Within HSE06 hybrid DFT, Al1 Ca1 Pt3 Zn1 (space group P2/m) is found to have a computed energy gap of 0.00 eV.

kesterite CZTSe (+4.5% shear strain between [110] and [001]) was studied in vdW-DF2, where its computed energy gap equals 0.00 eV. As measured, unstrained Cu2ZnSnSe4 (kesterite, I-4) has a band gap of 0.96 eV (direct, at zone centre, optical absorption).

At1 H4 N1 (space group Imm2) (+1% biaxial strain in the (001) plane) was studied in PBEsol0, where its computed energy gap equals 4.42 eV.

C1 Si2 Sn1 (space group Fmm2) (+3% biaxial strain in the (010) plane) was studied in HISS, where its computed energy gap equals 0.54 eV.

Al4 In1 N2 P3 (space group R3m) (+3% biaxial strain in the (10-10) plane) was studied in HISS+SOC, where its computed energy gap equals 0.64 eV.

Within r2SCAN+SOC, Pb1 S2 Sn1 (space group C2/m) is found to have a computed energy gap of 0.16 eV. When Pb1 S2 Sn1 (Pnma) is measured, the optical gap is 1.05 eV.

Within HSE06 hybrid DFT, YHfCu (space group P4/nmm) is found to have a computed energy gap of 0.00 eV.

Within HISS, Ni3Sn-type Ni3In (-2.4% uniaxial strain along [1-100]) (remark: doubtful: the cell isn't fully relaxed) is found to have a computed energy gap of 0.00 eV. As measured, unstrained Ni3In (P63/mmc) has a band gap of 0 eV (a metal, no gap).